First-principles data

According to Boltzmann equation in PET-MAD, on a structure that the potential relaxed and DFT didn't, Ba2GeSe [Cmcm] (temperature: 300) (remark: without scattering by electrons; metallic, and in good metals electrons carry most of the heat; the lattice part leaves out scattering by electrons, so may be too high) has an average lattice thermal conductivity at 300 K from the Boltzmann transport equation with a machine-learned potential of 2.83 W m⁻¹ K⁻¹, a BTE-calculated κ_latt in the direction of easiest heat flow at 300 K (ML interatomic potential) of 3.58 W m⁻¹ K⁻¹, a smallest principal value of the MLIP-based BTE lattice thermal conductivity tensor at 300 K of 1.63 W m⁻¹ K⁻¹, a lattice thermal conductivity anisotropy ratio κ_max/κ_min at 300 K (BTE, machine-learned potential) of 2.20, a MLIP-BTE average κ_lat at 300 K with no isotope scattering of 2.87 W m⁻¹ K⁻¹ and a κ_L along a at 300 K (MLIP, BTE) of 3.58 W m⁻¹ K⁻¹. At the DFT (r2SCAN) level, BaPt6P2 [Pa-3] shows a magnetic moment per atom of 0.00 Bohr magnetons per atom. At the r2SCAN+U level, a (001) slab of Pb2Mn2CrO9 [P-1] shows a surface energy of 0.23 J/m². At the DFT (r2SCAN) level, a (10-10) slab of beta-Nb2N [P-31m] shows a workfunction of 3.25 eV. At the hybrid DFT (HSE06) level, RuAs4 [C2/m] (temperature: 300) shows a phonon thermal conductivity in the direction of highest conductivity at 300 K from HSE06 Boltzmann transport calculations of 40.14 W m⁻¹ K⁻¹, an average lattice thermal conductivity without isotope scattering at 300 K from the Boltzmann transport equation using HSE06 of 32.79 W m⁻¹ K⁻¹, a four-phonon scattering fraction for heat-carrying phonons at 300 K (BTE, HSE06) of 3.7 %, a thermal-conductivity-weighted median phonon mean free path at 300 K from HSE06 BTE calculations of 99.4 nm, a lattice contribution to the a-axis thermal conductivity at 300 K (HSE06 + BTE) of 31.77 W m⁻¹ K⁻¹ and a lattice thermal conductivity along the b axis at 300 K from the Boltzmann transport equation with HSE06 of 40.14 W m⁻¹ K⁻¹. According to hybrid DFT (HSE06), Ag2BiO3 [Pnn2] has an atomic volume of 15.3 Å³/atom. As measured, it has a volume of 15.10 Å³/atom (diffraction). At the DFT (r2SCAN) level, Mo3P [I-42m] shows a magnetic moment per atom of 0.00 Bohr magnetons per atom. At the r2SCAN+rVV10 level, a (103) slab of Ni4Pd5 [Immm] shows a workfunction of 4.87 eV. According to DFT (r2SCAN), spinel CuIn5S8 has a theoretical density of 4.81 g/cm3, a formation energy ΔE_cp relative to the most competing phases of -7 meV/atom and a cohesive energy per atom of 3.56 eV per atom. Experiment gives Cu0.5In2.5S4 (alloy, spinel, Fd-3m) a density of 4.85 g/cm³ (X-ray density). At the DFT (r2SCAN) level, Sc2CoCuSn2 [P-4m2] shows a B_0 of 90 GPa. At the r2SCAN+U level, NiV2O4(SeO3)2 [P-1] shows a theoretical density of 4.43 g/cm3 and a formation energy ΔE_cp relative to the most competing phases of 0 meV/atom. At the DFT (r2SCAN) level, Er2CuGa [P4/mmm] shows a coherence length ξ of the defect-free superconductor calculated with the r2SCAN functional of 832 nm, a clean-limit London penetration depth (r2SCAN) of 57 nm, an electron–phonon coupling constant times mean square phonon energy in r2SCAN of 69 meV² and a logarithmic moment ω_log of the Eliashberg spectral function at the r2SCAN level of 9.7 meV. At the phonons alone in r2SCAN, at 300 K level, Nd2Ni2Rh [Cmce] shows an electron mean free path λ at 300 K (r2SCAN, with any SOC correction) of 3.9 nm and a phonon-limited electrical resistivity at 300 K (r2SCAN, including any spin-orbit correction) of 59.73 micro-ohm cm. According to DFT (r2SCAN), K2CuTaSe4 [Fddd] has a clamped-ion permittivity ε_∞ computed with the r2SCAN functional of 4.73. According to hybrid DFT (HSE06), Ca3WO6 [P21/c] has a computed minimum vertical gap between the valence and conduction bands of 4.91 eV and a computed E_gap with SO coupling of 4.66 eV. When Ca3WO6 (P21/c) is measured, the band gap is 3.6 eV (powder, diffuse reflectance). According to hybrid DFT (HSE06), CaAu2S2 [I4_1/amd] (remark: with a line 78% as strong at 116 cm⁻¹) has a position of the strongest Raman peak (HSE06) of 355 cm⁻¹. According to DFT (r2SCAN), Sr2CuGa [Amm2] (spin-orbit: if heavy) has an ω_log (r2SCAN, with any SOC correction) of 8.9 meV, a London magnetic penetration depth of the defect-free crystal (r2SCAN plus any SOC correction) of 68 nm, a clean-limit coherence length (r2SCAN, with any SOC correction) of 1083 nm, an electron–phonon coupling constant times mean square phonon energy (r2SCAN, including any spin–orbit correction) of 57 meV² and a thermodynamic critical field H_c at 0 K of 3 mT. According to hybrid DFT (HSE06), hexagonal Li2O2 [P63/mmc] has a computed bandgap of 4.40 eV. In experiments on it, the optical gap is 3.0 eV (powder, 295 K, UV/Vis diffuse reflectance). At the isotropic Eliashberg theory in r2SCAN level, Ti3GeO [Cmcm] (spin-orbit: if heavy) shows an isotropic Eliashberg T_c (r2SCAN, SOC-corrected where applicable) of 1.0 K. According to Boltzmann equation in the hybrid HSE06, natroxalate (Na2C2O4) (temperature: 300) has an avg. phonon linewidth/frequency (300 K, BTE, HSE06) of 12.74 %. According to HSEsol, Al5As3S3 [Pmm2] has a heat of formation of -0.85 eV per atom. At the Boltzmann equation in PET-OMat, on a structure that the potential relaxed and DFT didn't level, Ca2Mn3O8 [C2/m] (temperature: 300) (remark: without scattering by spins) shows a κ_ph,b (300 K, MLIP + BTE) of 15.01 W m⁻¹ K⁻¹ and a κ_ph ∥ c (300 K, BTE, ML potential) of 16.00 W m⁻¹ K⁻¹. According to r2SCAN+rVV10, In2AlAs3 [I-4m2] has a computed Kane parameter E_p for the transition across the lowest direct bandgap of 9.99 eV. According to DFT (r2SCAN), HgZn2Te3 [Cc] has a theoretical density of 6.45 g/cm3, a formation energy ΔE_cp relative to the most competing phases of 6 meV/atom and a cohesive energy per atom of 2.14 eV per atom. According to DFT (r2SCAN), LaFe2Ge2 [I4/mmm] has a heat of formation of -0.44 eV per atom. At the first-order quasi-harmonic phonons in HSE06 (with r2SCAN's k-mesh correction) level, B3 AlAs shows a vibrationally corrected HSE06 volume V at T = 300 K of 23.09 Å³/atom and a degree of cancellation of the positive part of the thermal expansion by negative-γ phonon modes at 300 K with the HSE06 hybrid functional of 26 %. Experiment gives it a volume of 22.67 Å³/atom (diffraction). At the r2SCAN+rVV10 level, SrBi2O(BO3)2 [P6_3/m] shows a modulus of elasticity in shear of 40 GPa and an elastic modulus of 103 GPa. At the BSE on r2SCAN level, Ba2TeF2 [I4/mmm] shows a fluorine K-edge XANES linear dichroic signal of 0.91 Mb and a BSE depth of the lowest-energy F K-edge XAS peak below the CBM of 0.4 eV. According to Boltzmann equation in r2SCAN, with Bi's mass set to 140.9, tetragonal zircon BiVO4 (temperature: 300, grain: 20, mass of: Bi, mass: 140.9) has an orientationally averaged lattice thermal conductivity κ_lat with boundary scattering in 20 nm grains and the mass of one element changed (r²SCAN-BTE, T = 300 K) of 1.52 W m⁻¹ K⁻¹. At the DFT (r2SCAN) level, Sc2S3-type Lu2Se3 shows a theoretical density of 7.21 g/cm3, a formation energy ΔE_cp relative to the most competing phases of -152 meV/atom and a cohesive energy per atom of 5.34 eV per atom. At the r2SCAN+rVV10 level, Ba3Ge2Sb4 [P2_1/c] shows a magnetic moment per atom of 0.00 Bohr magnetons per atom. At the HSE06+D3 level, HfSnO4 [Cmmm] shows an atomic volume of 12.1 Å³/atom.